With Boltzmann equation in r2SCAN+U, we obtain for tetragonal NdMnO₄ (space group I4₁/amd) a relative contribution of phonon coherences to the lattice thermal conductivity at 300 K (BTE, r2SCAN+U) of 3.00 % and an average phonon linewidth-to-frequency ratio at 300 K from the Boltzmann transport equation with r2SCAN+U of 1.90 %.
With Boltzmann equation in r2SCAN+rVV10, we obtain for tetragonal AgIn₂AsSe₂ (space group I4̄m2) a coherence fraction κC/(κP + κC) at 300 K in vdW-corrected r2SCAN of 7.30 % and a mean fractional phonon linewidth ⟨Γ/ω⟩ at T = 300 K from vdW-corrected r²SCAN of 4.7 %.
Calculations on orthorhombic MgHfB₄ (space group Immm) with phonons alone in r2SCAN, at 300 K yield a mean free path of conduction electrons at 300 K with the r2SCAN meta-GGA of 14.2 nm.
Calculations on orthorhombic La₄Ga₆O₁₅ (space group Ima2) with r2SCANh yield a calculated bandgap energy of 4.58 eV.
With DD-r2SCANH with spin-orbit coupling, we obtain for tetragonal Ca₃UN₄ (space group I4/mmm) a calculated bandgap energy of 2.49 eV.
Calculations on orthorhombic Y₃Ge₃Si₂ (space group Fdd2) with r2SCAN, from the Fermi surface yield a mean intraband plasma frequency of 2.60 eV.
With HSE06 hybrid DFT, we obtain for tetragonal Hf₃GeO₈ (space group I4̄2m) a ΔEf of -3.15 eV atom⁻¹.
Calculations on monoclinic ScO₂ (space group C2/m) with r2SCAN with independent particles and HSE06's gap, at long wavelengths yield a zero-frequency birefringence at the independent-particle level of 0.172 and a long-wavelength refractive index (IPA) of 2.01.
Calculations on the (11-20) surface of BiSbTeSe2 (space group R3m) with r2SCAN+rVV10 yield a surface energy of 0.52 J m-2.
Calculations on monoclinic Li₃Co₃Ge₆O₁₆ (space group P2₁) with r2SCAN+U (remark: without LO-TO splitting) yield a highest Γ-point phonon frequency of 748 cm-1.
With r2SCAN meta-GGA, we obtain for the (001) surface of Li2CaSiO4 (space group I-42m) a surface energy of 1.03 J m-2.
With r2SCAN, from the optical spectrum, we obtain for orthorhombic Ti₄Mn₃Rh (space group Pmmm) a Drude plasma energy ħω_p of 4.34 eV.
With DD-RSH-CAM with spin-orbit coupling, we obtain for tetragonal HgCd₃Te₄ (space group I4̄2m) a calculated smallest vertical gap relative to the band gap Eg, both from DD-RSH-CAM of 0.00 eV.
With r2SCAN+U, we obtain for Bi3FeO7 (space group P21) a density ρ of 8.61 g cm⁻³ and an energy relative to competing phases of 63 meV per atom.
With r2SCAN with independent particles and HSE06's gap, at 589 nm, we obtain for Ba2MgGe2O7 (space group P-421m) (gap: HSE06, wavelength: 589, thickness: 500) an index of refraction at λ = 589 nm (if hν is below the direct bandgap) of 1.73 and a birefringence Δn at 589 nm for a photon energy below the direct gap of 0.038.
With r2SCAN+U+rVV10, we obtain for Gd2Mo3O12 (space group C2/c) a rigidity modulus of 33 GPa and a Young's modulus of 87 GPa.
With anisotropic Eliashberg theory in r2SCAN, we obtain for orthorhombic CaRu₂SiC (space group Cmcm) a superconducting transition temperature from anisotropic Eliashberg theory in r2SCAN, including any correction for spin-orbit coupling of 9.1 K.
Calculations on tetragonal Mn₈H₅ (space group P4̄m2) (gap: HSE06, wavelength: 365, period: 100, width: 30, height: 300) with r2SCAN, with independent particles yield an optical constant n of the film at a wavelength of 365 nm of 2.02 and a film k at 365 nm of 2.30.
With HSE06, on the structure from r2SCAN+U, of the electrons alone, at long wavelengths, we obtain for orthorhombic Sr₂MnTiO₅ (space group Ima2) a Δn of 0.065 and a refractive index of 2.076.
Calculations on orthorhombic Y₃O₄Br (space group Cmcm) with r2SCAN meta-GGA yield a ΔEf of -3.63 eV atom⁻¹.
With r2SCAN meta-GGA, we obtain for MgHgSi2P4 (space group I-4) a density ρ of 4.02 g cm⁻³, an energy relative to competing phases of -6 meV per atom and an E_coh per atom of 3.47 eV atom⁻¹.
With r2SCAN+rVV10, we obtain for tetragonal MgHgTe₂ (space group P4̄m2) a volume of 34.0 Å^3/atom.
With r2SCANh, we obtain for zircon-type ScVO₄ a calculated Eg (direct) of 3.93 eV, a density ρ of 3.80 g cm⁻³ and an energy relative to competing phases of -55 meV per atom. When it is measured, the optical gap is 3.49 eV (77 K, lowest band of the luminescence excitation spectrum) and the density is 3600 kg/m³.
With HSE06 hybrid DFT, we obtain for rhombohedral MgZrO₃ (space group R3c) a total (electronic + ionic) dielectric constant of 18.2.
With r2SCAN meta-GGA, we obtain for tetragonal RbMg₄Bi₃ (space group P4/mmm) a volume of 32.8 Å^3/atom.
Calculations on tetragonal Zn₃MnS₄ (space group I4̄2m) with r2SCAN meta-GGA yield a d33,max of 2.0 pC/N, an e33,max of 0.16 C m⁻², a maximum e31,f of 0.14 C m⁻², a dh of 0.0 pC/N and a maximum shear-mode piezoelectric charge coefficient of 3.43 pC/N.
Calculations on BaGaBi2 (space group C2/c) with r2SCAN meta-GGA yield a magnetization M of 0.00 μ_B/atom.
With r2SCAN meta-GGA, we obtain for trigonal HfTi₂N₃ (space group P3̄m1) a volume of 10.2 Å^3/atom.
Calculations on orthorhombic PdCu₄ (space group Cmmm) with r2SCAN, with independent particles yield a film k at 193 nm of 1.61 and an optical constant n of the film at a wavelength of 193 nm of 1.12.
Calculations on orthorhombic LaGeSi (space group Imma) with r2SCAN meta-GGA yield a magnetization M of 0.00 μ_B/atom.
With r2SCAN meta-GGA, we obtain for orthorhombic CrVO₄ a maximum magnetic moment on an individual atom of 2.34 Bohr magnetons, a Js of 0.00 T and an energy gain of the FM state over the most stable alternative spin configuration of -16 meV per magnetic atom. Experimentally, it has an ordered moment of 2.1 μB (for Cr, 4.2 K).
With r2SCAN+rVV10, we obtain for monoclinic Ho₄BBr₅ (space group C2/m) a ΔEf of -1.64 eV atom⁻¹.